First-principles data

GGA-PBEsol predicts that Cs (space group R-3m) has a density of states within about 0.2 eV of the Fermi level of 1.249 states/eV per atom, a mean Fermi velocity of 5.402 10⁵ m/s, a Drude plasma energy (mean over directions) of 3.056 eV, a Drude plasma energy (in the basal plane) of 3.042 eV, a Drude plasma energy (along c) of 3.083 eV and a resistivity times mean free path, ρλ (mean over directions) of 29.49 10⁻¹⁶ Ω m². HSE predicts that TiTaNbC3 (space group P-3m1) has a lowest optical phonon at the zone centre (negative if imaginary) of 80.88 cm⁻¹. r²SCAN+SOC gives ZrNbTi2Si4 (space group Pm) a formation energy of -0.78 eV/atom. GGA-PBEsol gives Y3LuAg2O4 (space group Amm2) a formation energy of -2.48 eV/atom. HSE predicts that V2AlC (space group R3m) has a density of states within about 0.2 eV of the Fermi level of 0.417 states/eV per atom and a mean Fermi velocity of 4.254 10⁵ m/s. GGA-PBEsol gives LiCaRuGa3 (space group R3m) a volume of 17.2 Å³/atom. HSE gives InAl3AsSb3 (space group Cm) ((001) biaxial strain, ε_∥ = +3%, ε_⊥ = 0) (remark: without LO-TO splitting) a highest zone-center phonon frequency of 316 cm-1. HSE06+D3(BJ) predicts that beta-vanadium pentoxide (space group P2_1/m) (-1.2% [100] uniaxial strain) has a volume of 11.1 Å³/atom. Measurements on unstrained V2O5 (Pmmn) find a volume of 12.65 Å³/atom (diffraction). rSCAN gives Ga2CO (space group P-4m2) (on the lattice of Al2CO) a computed smallest direct gap of 1.593 eV. HSE predicts that TaCu (space group P-6m2) has a lowest optical phonon at the zone centre (negative if imaginary) of 105.1 cm⁻¹. M06-SX gives dipotassium disulfide (space group Immm) a computed band gap of 2.70 eV. PET-OMAD-S+D3(BJ) (machine-learned potential) gives YAlWO6 (space group P312) a bulk modulus of 166 GPa. GGA-PBEsol predicts that Rh4As4SeS3 (space group R3) has a bulk modulus of 162 GPa. SevenNet-0 (machine-learned potential) gives AgCuCdSiSe4 (space group I-4) a lowest optical phonon at the zone centre (negative if imaginary) of 35.75 cm⁻¹. GGA-PBEsol gives cubic Na3SbSe4 (space group I-43m) a formation energy of -0.70 eV/atom. GGA-PBEsol predicts that Y2AgGa (space group Amm2) has a Poisson's ratio (Hill average) of 0.346, a longitudinal speed of sound in a polycrystal of 3.982 km/s, a transverse speed of sound in a polycrystal of 1.933 km/s and an elastic Debye temperature of 226.4 K. TM gives Cr3Si-type Ti3Pt (shear strain of +3% between the [001] and [110] directions) a density of states within about 0.2 eV of the Fermi level of 1.214 states/eV per atom, an energy relative to the unstrained cell of 2.236 meV/atom and a shear stress of 1.648 GPa. GGA-PBEsol predicts that ZrTiFeAl3 (space group R3m) has a transverse speed of sound in a polycrystal of 4.188 km/s and an elastic Debye temperature of 553.2 K. HSE predicts that Ca2Pb3O8 (space group C2/m) (at 15 GPa) has a computed smallest direct gap of 3.091 eV. r²SCAN+D3(BJ) gives ordered GaTe0.75Se0.25 (space group P3m1) (4.5 GPa) a change in volume of -10.90 %. GGA-PBEsol gives Ti3InSi2 (space group P4/mmm) (same cell size and shape as Ti3InAl2) a density of states within about 0.2 eV of the Fermi level of 0.705 states/eV per atom, a Drude plasma energy (mean over directions) of 3.760 eV, a Drude plasma energy (in the basal plane) of 4.242 eV, a Drude plasma energy (along c) of 2.534 eV, a resistivity times mean free path, ρλ (mean over directions) of 13.30 10⁻¹⁶ Ω m² and a resistivity times mean free path, ρλ (in the basal plane) of 10.29 10⁻¹⁶ Ω m². PET-OMAD-S (machine-learned potential) predicts that Hf2ScN (space group P63/mmc) (-2.4% uniaxial strain along [11-20]) has an energy relative to the unstrained cell of 6.160 meV/atom and a uniaxial stress, positive in tension of -4.878 GPa. MACE-MPA-0 (machine-learned potential) gives Sr4CdSnP2As2 (space group Pm) a formation energy of -0.85 eV/atom. TPSSh predicts that TiAuGa (space group F-43m) (-1.2% isotropic strain within the (001) plane) has a computed band gap of 0.94 eV. LDA (VWN) predicts that TiAu (space group P4/mmm) has a density of states within about 0.2 eV of the Fermi level of 1.260 states/eV per atom and a mean Fermi velocity of 4.165 10⁵ m/s. AM05 predicts that ZrTaAg (space group P4/nmm) has a volume of 18.6 Å³/atom. r²SCAN gives Cu2Al2S2TeSe (space group P1) a mean electron effective mass of 0.23 m_e. r²SCAN predicts that CeCuOS (space group P4/nmm) has a formation energy of -2.20 eV/atom. OFR2 predicts that FrPtH2 (space group Cmcm) (remark: doubtful: the k-mesh, or the interpolation on it, may be too coarse) has a density of states within about 0.2 eV of the Fermi level of 0.148 states/eV per atom. r²SCAN gives Co2Zn2Ge (space group P-3m1) (-0.8% [11-20] uniaxial strain) a density of states within about 0.2 eV of the Fermi level of 0.572 states/eV per atom, an energy relative to the unstrained cell of 0.469 meV/atom and a uniaxial stress, positive in tension of -1.366 GPa. LDA predicts that iron monosilicide (space group Pm-3m) ((001) biaxial strain, ε_∥ = +3%, ε_⊥ = 0) (remark: doubtful) has a density of states within about 0.2 eV of the Fermi level of 0.384 states/eV per atom and a mean Fermi velocity of 1.811 10⁵ m/s. GGA-PBEsol predicts that Li2MgCdAs2 (space group P-4m2) (remark: without LO-TO splitting) has a highest zone-center phonon frequency of 373 cm-1.